Computed values

When Hf3Zr3N4O6 in Cm (+1% uniaxial strain along [010]) is calculated with r²SCAN, the volume is 14.1 Å³/atom. When MnS4V in Cmmm is calculated with LDA, the volume is 15.6 Å³/atom. When Cl6Cs2CuY in Fm-3m is calculated with r²SCAN, the volume is 28.2 Å³/atom. We ran GGA-PBEsol on FeLaSi in P4/nmm (at 5 GPa) and found that its volume is 18.0 Å³/atom. We ran PBE+U on La2Cr2GeO9 in C2/m and found that its volume is 12.7 Å³/atom. When anatase (O2Ti) (under biaxial strain of +2% in the (001) plane) is calculated with r²SCAN+D3(BJ), the volume is 11.5 Å³/atom. Experiment gives unstrained O2Ti (I41/amd) a volume of 11.35 Å³/atom (298 K, diffraction). When InLi2Pd in F-43m is calculated with revPBE, the volume is 16.9 Å³/atom. When Co3PdSi8 in Cmmm is calculated with GFN1-xTB (tight binding), the volume is 14.4 Å³/atom.